Computed values

Compound	Symmetry	Case	Theory	Remark	Result	lab value
Pr2Ni7	R-3m	-	DFT-r2SCAN	-	formation energy per atom -0.2 eV/atom	-
In₂O(PO₄)	P-1, #2	-	DFT-r2SCAN	-	volume 13 Å³ per atom	volume 12.28 Å³/atom (diffraction)
As₁₆S₁₇	P1, #1	wavelength: 355, thickness: 2000, diameter: 50, bias: 3, gap: HSE06, bands: semilocal	a photodiode's simulation (drift-diffusion, with HSE06's gap and AMSET on r2SCAN's bands)	without piezoelectric scattering	bandwidth (BW) as a photodiode 0.84 GHz; product of 3 dB bandwidth and QE 0.84 GHz; photocurrent density at saturation 26.4 A/cm²	-
(201) ZrCoGe surface	Pnma, #62	-	DFT-r2SCAN	-	surface energy per unit area 2.0 J/m²	-
Lu₂UO₆	Immm, #71	-	strained cells' stresses (r2SCAN)	-	AMSET input longitudinal modulus 313 GPa	-
Ba5Nb4O15	P-3m1	-	DFT-HSE06	-	calculated min. direct gap 4.26 eV; calculated band gap in the presence of spin-orbit coupling 4.23 eV; calculated density 6.28 g/cm3; energy above the lowest-energy combination of other phases -21 meV per atom	smallest direct gap 3.9 eV (powder, diffuse reflectance), band gap 3.59 eV (powder, UV-vis diffuse reflectance)
Sr₃Os₂O₉	R-3m, #166	-	DFT-r2SCAN	-	ΔR between polarizations at 633 nm 3 points; redness minus yellowness (a* − b*) 5.1	-
ThHf4N6	Cmcm	-	r2SCAN+rVV10	-	calculated bandgap 0.0 eV	-
(311) double perovskite Ba₂SmSbO₆ surface	-	-	r2SCAN+rVV10	may be polar	surface energy per unit area 1.7 J/m²	-
TiTe₄	P4/mcc, #124	-	r2SCAN+rVV10	-	bulk elastic modulus 34 GPa	-
RhAsS	P2₁3, #198	-	r2SCAN+rVV10	-	calculated density 7.18 g/cm3; energy above the lowest-energy combination of other phases 7 meV per atom; energy of cohesion 4.75 eV/atom	RhAsS (pyrite type, Pa-3): density 7.22 g/cm³ (298 K, X-ray density)
KPb4S5	I4/m	(110) surface	r2SCAN+rVV10	-	surface energy per unit area 0.4 J/m²	-